Formula & Space group & Functional & Atomic volume [Å^3/atom] & experiment \\
\hline
ZrGeSi₄N₈ & Pm & PBEsol & 11.8 & - \\
Al₂PtCoMo₁₂ & Fm3̄ & EAM (force field) & 16.1 & - \\
cubic diamond (C) & - & PBEsol & 5.7 & volume 5.67 Å³/atom (313 K, diffraction) \\
GaAlAsBi & R3m & PBE+D3(BJ) & 27.7 & - \\